Calculated properties

| compound | symmetry | case | experiment | theory | remark | result |
|---|---|---|---|---|---|---|
| GaAlNP | R3m | at 2 GPa | - | r2SCAN | - | cell length a 3.497 angstrom; c 17.28 angstrom; ρ 3.857 g/cm3; mean nearest-neighbour (NN) spacing 2.024 angstrom; shortest center-to-vertex distance in the N coordination polyhedron 1.871 angstrom; longest N–neighbour distance in the first coordination sphere 2.103 angstrom |
| Nb3Si2 | P4/mbm | - | - | PET-MAD-S 1.6 (machine-learned potential) | - | V/N 15.9 A^3/atom |
| ZnAl2SnP4 | I-42m | - | - | r2SCAN | - | electron effective mass m* 0.39 m0 |
| Mn2CoAl | #216 | - | saturation moment per atom = 0.4875 μB (polycrystal, 5 K, SQUID) | r2SCAN | doubtful: the run may have ended in a false, metastable or unconverged electronic or spin state | magnetic moment 2.00 Bohr magnetons per atom |